Computed values

At the DFT (r2SCAN) level, AcGe3 [No. 166] shows an enthalpy of formation of -0.41 eV/atom.
At the hybrid DFT (HSE06) level, BeCdGe2As4 [No. 7] shows a calculated electronic band gap of 1.03 eV.
According to hybrid DFT (HSE06), GdHO [P4/nmm] has a calculated smallest valence-to-conduction band separation at the same k-point of 3.41 eV and a calculated electronic band gap E_g with SOC included of 2.69 eV.
According to r²SCAN+rVV10, Cs2Sc4S5 [No. 164] has an enthalpy of formation of -1.85 eV/atom.
At the DFT (r2SCAN) level, TaNb2O3(001) [No. 123] shows a surface energy γ of 1.67 J/m^2.
At the hybrid DFT (HSE06) level, Ca3PdSnO6 [No. 15] shows a calculated smallest valence-to-conduction band separation at the same k-point of 3.67 eV.
At the a learned potential, on a structure that the potential relaxed and DFT didn't level, ScNbSi [No. 189] shows a MLIP-relaxed volume (no DFT relaxation) of 17.97 Å^3/atom, an energy of formation ΔE_f from a machine-learned interatomic potential at the geometry optimized with that potential rather than DFT of -0.561 eV/atom and a machine-learned force field energy above the hull of competing phases (MLFF-optimised geometry, not optimised by DFT) of 113 meV atom⁻¹.
According to DFT (r2SCAN), GaZr4P2Te4 [No. 10] has a calculated electronic band gap of 0.00 eV.
According to hybrid DFT (HSE06), BiSbO3 [No. 14] has a calculated electronic band gap of 3.49 eV.
At the DFT (r2SCAN) level, the (110) surface of Ca2HfO4 [Pmc21] shows a surface energy γ of 1.19 J/m^2.
At the DFT (r2SCAN) level, Li5CoIr3 [No. 189] shows an average volume per atom of 11.8 Å^3/atom.
According to hybrid DFT (HSE06), LiF [No. 62] has a calculated electronic band gap of 10.69 eV. When LiF (Fm-3m) is measured, the optical gap is 12.6 eV (lowest exciton).